Computed values

Crystal & Space group & System & Method & Atomic volume [Å³ per atom] & experimental value \\
\hline
Hf2TiCN2 & I4mm & +1% biaxial strain in the (001) plane & MACE-MPA-0 (machine-learned potential) & 11.4 & - \\
Na2CuClBr2 & P3m1 & - & PET-OMAD-S (machine-learned potential) & 21.9 & - \\
Al$_{4}$SnSiO$_{10}$ & Amm2, #38 & - & SevenNet-0+D3(BJ) (machine-learned potential) & 10.2 & - \\
In$_{2}$GaScN$_{4}$ & P3m1, #156 & - & DFT-PBEsol & 14.1 & - \\
Ba$_{2}$ZrTiO$_{6}$ & P4/mmm, #123 & uniaxially strained by +1% along [110] & DFT (LDA) & 13.4 & - \\
HfZr & P-6m2, #187 & - & DFT-PBEsol & 22.0 & - \\
HgSbTe$_{2}$ & P-6m2, #187 & - & SevenNet-0 (machine-learned potential) & 37.9 & - \\
InGaS$_{3}$ & R3c, #161 & - & PET-OMat-S (machine-learned potential) & 20.8 & - \\
Al2Ga2P2AsSb & Cm & -1% biaxial strain in the (100) plane & GFN1-xTB (tight binding) & 22.8 & - \\
B$_{2}$PSb & R3m, #160 & under an applied pressure of 8 GPa & MACE-MPA-0 (machine-learned potential) & 14.3 & - \\
ScInAl$_{2}$As$_{4}$ & P4/mmm, #123 & - & PET-OMAD-S (machine-learned potential) & 19.9 & - \\
CsCl-type OsZr & - & - & DFT-PBE & 17.7 & volume = 17.37 Å³/atom (diffraction) \\
Ga3PAs2 & Pmm2 & +3% biaxial strain in the (100) plane & PET-OMat-S (machine-learned potential) & 23.9 & - \\
alpha-GeTe & R3m & - & DFT-PBEsol & 26.1 & GeTe (Fm-3m): volume = 27.27 Å³/atom (diffraction) \\
B2 nickel monoaluminide & Pm-3m, #221 & biaxial ε$_{∥}$ = +1.6%, (111) plane & EAM (force field) & 11.6 & unstrained NiAl (Pm-3m): volume = 11.96 Å³/atom (diffraction) \\
WMoO$_{6}$ & P2$_{1}$/m, #11 & - & rVV10 & 12.9 & - \\